MACE-MPA-0 (machine-learned potential) predicts that Y5SiSe4 [I4/m] has a ΔE_f of -1.66 eV/atom.
DFT-PBEsol gives Pd_{V} in B2 VRu [Pm-3m, no. 221] (doped with 6.25% palladium) a D(E) averaged from about 0.4 eV below to about 0.4 eV above E_F of 1.234 states/eV per atom.
hybrid DFT (HSE06) predicts that Mg2RhAl3 [R-3m] has a D(E) averaged from about 0.4 eV below to about 0.4 eV above E_F of 0.298 states/eV per atom.
hybrid DFT (HSE06) predicts that Nb_{i}^{0} in Nb3Ni5Sb5 [C2, no. 5] (supercell size: 26 atoms, reference: pure elements) (remark: doubtful: it includes the strain energy of another functional's geometry) has a defect formation energy of 0.98 eV.
MACE-MPA-0 (machine-learned potential) gives the (11-20) surface of Au3AgZn4 [R-3m] (4.4 Å film) a surface energy of 0.61 J/m2.
DFT-PBEsol gives CaCu4P2 [P42/mnm] a calculated VBM–CBM gap of 0.00 eV.
r2SCAN+SOC gives L12 YPd3 [Pm-3m] a cell volume per atom of 17.2 A^3/atom. Experimentally, it has a volume of 16.74 Å³/atom (diffraction).
DFT (r2SCAN) gives NbV2W9 [Immm, no. 71] an a of 4.453 Å, a b-axis length of 6.298 Å, a unit-cell edge length c of 13.35 Å, a crystallographic density D_x of 16.41 g/cm^3, a ⟨d_NN⟩ of 2.700 Å and a mean nearest-neighbour (NN) distance of vanadium for a coordination number of 8 of 2.715 Å.
HSEsol predicts that Ag substituting for In (site 1 of 2) in Pd3InAs [P1] (1 in 6) has a D(E) averaged from about 0.4 eV below to about 0.4 eV above E_F of 0.312 states/eV per atom.
DFT (r2SCAN) predicts that V_{Ti}^{0} in TiRhCoZn [F-43m, no. 216] (supercell size: 32 atoms, reference: pure elements) has a defect formation energy of 4.29 eV.
PET-OMat-S (machine-learned potential) gives the (11-20) facet of CoAu2AgIn [P3m1, no. 156] (film 8.7 angstroms in thickness) (remark: doubtful: the cells may differ in a second way, such as a distortion that only some of them made, so their differences needn't come from the stated change) a surface energy of 0.79 J/m2.
DFT (r2SCAN) predicts that HfZr2O [Pnna, no. 52] has a D(E) averaged from about 0.4 eV below to about 0.4 eV above E_F of 0.495 states/eV per atom.
hybrid DFT (HSE06) gives Se_{i}^{0} in TiSn2PtSe8 [P1, no. 1] (supercell size: 24 atoms, reference: pure elements) (remark: doubtful: it includes the strain energy of another functional's geometry) a defect formation energy of 1.06 eV.
hybrid DFT (HSE06) predicts that the (10-10) facet of TaNi3 [P6_3/mmc, no. 194] (film 8.8 angstroms in thickness) has a D(E) averaged from about 0.2 eV below to about 0.2 eV above E_F of 0.277 states/eV per atom.
optB88-vdW predicts that Ni_{Pt} in MgScPtCu [F-43m, no. 216] (1 out of 8) (remark: doubtful: it includes the strain energy of another functional's geometry) has a ΔE_sub of 1.69 eV.
DFT (LDA) predicts that Co2ZnSi [P4/mmm, no. 123] has a D(E) averaged from about 0.2 eV below to about 0.2 eV above E_F of 0.542 states/eV per atom and a mean Fermi velocity ⟨v_F⟩ of 3.044 10⁵ m/s.
DFT-PBEsol gives N_{O} in CsRb2IrO4 [I-4m2, no. 119] (1 out of 16) (remark: doubtful) a ΔE_sub of 3.02 eV.
r2SCAN+SOC predicts that the (11-20) surface of BaPt3 [R-3m] (9.1 Å film) (remark: doubtful: it includes the strain energy of another functional's geometry) has a surface energy of 1.34 J/m2.
DFT-PBEsol gives LaPd3Ni2 [P6/mmm] a cell volume per atom of 16.3 A^3/atom.
hybrid DFT (HSE06) predicts that the (110) surface of NbRh8 [I4/mmm] (11.4 Å film) has a D(E) averaged from about 0.2 eV below to about 0.2 eV above E_F of 0.919 states/eV per atom.
DFT (r2SCAN) gives the (010) facet of Y3FeAg [P2_1/m, no. 11] (film 7.6 angstroms in thickness) a D(E) averaged from about 0.2 eV below to about 0.2 eV above E_F of 1.058 states/eV per atom.
DFT-PBEsol predicts that Ir_{Si} in B20 NiSi [P2_13, no. 198] (1 out of 16) has a ΔE_sub of -1.13 eV.
optB88-vdW predicts that the (010) facet of Ba2CaF6 [Immm, no. 71] (film 8.9 angstroms in thickness) has a CBM depth below vacuum of 4.17 eV.
DFT (r2SCAN) predicts that Pd2Zn3Al2 [C2/m, no. 12] has a minimum distance between any two atoms of 2.615 Å.
BLYP predicts that the (110) facet of HfPdCu [I4mm, no. 107] (film 11.9 angstroms in thickness) has a work function Φ of 3.57 eV.
PET-OMat-S (machine-learned potential) gives the (010) facet of Au9Sn [C2/m, no. 12] (film 6.2 angstroms in thickness) a surface energy of 0.75 J/m2.
r2SCAN+SOC predicts that a neutral N vacancy (next to 2 Mo and 3 Ta) in Ta2MoN3 [Pmc21] (24-atom cell) has a D(E) averaged from about 0.4 eV below to about 0.4 eV above E_F of 0.387 states/eV per atom.
DFT-PBEsol predicts that Mg3Ru2PtSn3 [P-62m, no. 189] has a compression modulus of 118 GPa.
SOGGA gives the (100) facet of CaCuSn [P4/nmm, no. 129] (film 8.9 angstroms in thickness) a D(E) averaged from about 0.2 eV below to about 0.2 eV above E_F of 0.669 states/eV per atom.
SG4 gives the (101) surface of Zr4CoGa [P4/mcc] (8.3 Å film) a work function Φ of 3.53 eV.
r2SCAN+D3(BJ) gives V_{I}^{0} in GaSI [Pmn2_1, no. 31] (periodic cell with 36 atoms) an average nearest-neighbor outward relaxation at the defect site of -0.910 Å and a largest displacement of a host atom of 0.911 Å.
rev-vdW-DF2 predicts that a 2D slab of Sb3Se4 [C2/m, no. 12] (1L) (remark: doubtful: it relaxed to a cell whose proportions differ from the given one's by over 8%) has a work function Φ of 4.75 eV.